First-principles data

HSE gives LiLaI2 (P63/mmc) a calculated band gap of 0.0 eV. GGA-PBE predicts that V3P3N8 (R-3m, No. 166) (without spin polarization) has a volume of 9 Å³/atom. r²SCAN gives CaPo (F-43m, No. 216) a net moment of 0.0 μB/atom. HSE gives AlLiS2 (I-42d, No. 122) a calculated band gap of 4.6 eV. r2SCAN+rVV10 predicts that HfGeF8 (P42/m) has a volume of 16 Å³/atom. r2SCAN+U+rVV10 predicts that V2OCl6 (C2/m) has a calculated least direct gap of 1.19 eV. r2SCAN+rVV10 gives NpSe (Fm-3m) a density of 10.31 g/cm³ and a cohesive energy of 5.51 eV/atom. r2SCAN+U predicts that CrCoLiO4 (Imma, No. 74) has a density of 4.49 g/cm³ and an energy above competing phases of 95 meV/atom. GGA-PBE gives Be2LiRbCl6 (C2/c, No. 15) a density of 1.92 g/cm³, an energy above competing phases of 20 meV/atom and a cohesive energy of 3.51 eV/atom. r²SCAN predicts that AgSrGe (Imm2, No. 44) has a net moment of 0.0 μB/atom. r2SCANh gives ZnTe an energy of formation of -0.6 eV/atom. When it is measured, the formation enthalpy is -120 kJ/mol (zincblende (B3), 298 K). r²SCAN predicts that ULi2O4 (C2/m, No. 12) has a net moment of 0.0 μB/atom. r²SCAN predicts that AgAsI2F6 (P2/m, No. 10) has a net moment of 0.0 μB/atom. r2SCAN+U gives ZnMn2O4 (I41/a) a largest altermagnetic splitting of 0.50 eV, a mean altermagnetic splitting of 0.176 eV and a lead of the best altermagnetic order over the best other of 3.8 meV per magnetic atom. HSE gives Fe2MnLi3F12 (I4_1md, No. 109) a largest atomic moment of 4.06 μB, a magnetisation of 0.00 T and a lead of parallel spins over the best other order of -34 meV per magnetic atom. PET-MAD, anharmonic (SCPH), on a structure that the potential relaxed and DFT didn't gives SnBiBaTlTe5 (Cmc2_1, No. 36) (temperature: 300) a lowest static frequency in the superlattice at 300 K by SCPH in a learned potential of 11 cm⁻¹, a static frequency of the softest mode that doubles the cell at 300 K by SCPH in a learned potential of 11 cm⁻¹, an anharmonicity σ at 300 K by SCPH in a learned potential of 0.27, a vibrational free energy at 300 K by SCPH in a learned potential of -85.2 meV per atom and a temperature from which it is stable by SCPH in a learned potential of 0.0 K. r2SCAN+U predicts that Rb3W2F9 (R3m) has a calculated band gap of 3.6 eV. r²SCAN predicts that Eu6N3Br2F (P-3m1) (remark: the magnetic order is undecided) has a largest atomic moment of 6.67 μB, a magnetisation of 1.97 T, a size of the spin polarisation at Fermi level of 100 % and a lead of parallel spins over the best other order of 0.0 meV per magnetic atom. r2SCAN+rVV10 predicts that MgH2F4 (Pnnm, No. 58) has a density of 2.46 g/cm³, an energy above competing phases of 27 meV/atom and a cohesive energy of 4.03 eV/atom. r²SCAN predicts that HfMn3Rh3Pd (R3m) has a density of 10.43 g/cm³, a cohesive energy of 5.21 eV/atom and a states at Fermi level of 0.218 per eV per atom. r2SCAN+rVV10 predicts that NpO2F2 (R-3m, No. 166) has a density of 6.74 g/cm³, an energy above competing phases of 11 meV/atom and a cohesive energy of 5.72 eV/atom. Measurements on it find a density of 6.41 g/cm³ (calculated from X-ray cell, X-ray diffraction). r2SCAN+rVV10 gives Ag3CsS2 (C2/m, No. 12) a volume of 24 Å³/atom. When Ag3CsS2 (C2/m) is measured, the volume is 24.09 Å³/atom (diffraction). HSE predicts that PbCdOF2 (Cmcm) has a calculated least direct gap of 3.17 eV. DD-r2SCANH predicts that Na2C2 (I4_1/acd, No. 142) has a calculated band gap of 6.7 eV.